First-principles data

[r²SCAN] trigonal In2Al2N3P (P3m1), (11-20) slab, 5.1 Å thick film: ionization energy = 5.2 eV
[r²SCAN] monoclinic MgMnO2 (magnesium manganese oxide) (C2/m), point defect V_Mg⁰, 32 atoms per supercell: net spin moment of the cell = 2 μB, largest spin moment on one atom = 4.336 μB
[HSE] rhombohedral W-Pt compound WPt5 (R32), (10-10) slab, 6.9 Å thick film (remark: doubtful: it includes the strain energy of another functional's geometry): surface energy = 2.2 J/m2
[GGA-PBEsol] Ru3Ir2Ni (P3m1), (11-20) surface, 6.7 Å film: work function = 4.7 eV
[PET-OMAD-S (machine-learned potential)] monoclinic Ba2Mg2BiSbH2 (P21/m): volume = 25 Å³/atom
[r²SCAN] monoclinic YWN3 (yttrium tungsten nitride) (C2/c), (001) slab, 8.7 Å thick film: electron affinity = 3.8 eV
[r²SCAN] Hf5MnRh4 (P4/mmm), (110) surface, 9.0 Å film (remark: doubtful): work function = 4.0 eV
[HSE] CsKCd2P2 (P-3m1), neutral P vacancy, 24-atom cell: theoretical gap between filled and empty levels = 0.000 eV
[r²SCAN] tetragonal V5Sb4 (vanadium antimonide) (I4/m), (110) slab, 6.9 Å thick film: density of states within about 0.2 eV of the Fermi level = 0.602 states/eV per atom
[GGA-PBEsol] RbNaHg2Br6 (R-3), (11-20) surface, 7.1 Å film (remark: doubtful: the cells may differ in a second way, such as a distortion that only some of them made, so their differences needn't come from the stated change): surface energy = 0.1 J/m2
[GGA-PBEsol] trigonal La-Ni-Al compound La3NiAl5 (P31m), point defect Sn_Al (9-fold site), 1 of 15 replaced: substitution energy = -0.7 eV
[r²SCAN] inverse perovskite Sr3GeO (Pnma), point defect S_O, 1 of 8 replaced: substitution energy = 2.2 eV
[MS1] tetragonal Mn2IrCo2NiGa2 (P-4m2): net magnetic moment = 1.2 μB/atom
[GGA-PBEsol] orthorhombic Np-Al compound NpAl4 (Imma) (remark: not the ground state): lattice constant a = 4.396 Å, lattice constant b = 6.043 Å, lattice constant c = 13.72 Å; vs measured: a = 4.42 Å (X-ray diffraction, on the paper's own axes)
[SOGGA] tetragonal Ba2Mg4Sn3Ge (barium magnesium tin germanide) (P-4m2), point defect V_Sn⁰ (5-fold site), 30-atom host supercell, chemical potentials taken from the elemental phases (remark: doubtful: it includes the strain energy of another functional's geometry): formation energy = 1.9 eV
[r²SCAN] trigonal SrMn2F6 (strontium manganese fluoride) (P-31m), (10-11) slab, 14.0 Å thick film: electron affinity = 2.2 eV